DFT results

| crystal | space group | system | method | work function Φ [eV] | observed |
|---|---|---|---|---|---|
| Al4CuAu(110) slab | No. 67 | 4.4 Å film | DFT-LDA | 4.7 | - |
| CoNiSi4 | R-3m | (11-20) surface, 7.6 Å film | DFT (PBEsol) | 5.0 | - |
| ZrSiS | P4/nmm | (100) surface, 8.9 Å film | DFT (r2SCAN) | 4.5 | - |
| Pb4Pt(100) slab | No. 125 | 6.7 Å film | DFT (r2SCAN) | 3.6 | - |
| Ni2Co2Fe | - | (100) film, about 11 Å thick (on the ordered crystal's own axes), with Pt for the outermost Co | DFT (PBEsol) | 5.3 | - |
| HfSi | P63/mmc | (11-20) surface, 9.3 Å film | DFT (PBEsol) | 4.4 | - |
| WCSe | No. 31 | sheet, 1 layer | DFT-LDA | 4.7 | - |
| rock-salt TaC | Fm-3m | (001) surface, 6.7 Å film | revPBE | 3.4 | work function = 4.3 eV ((001) face, experiment quoted from Aizawa) |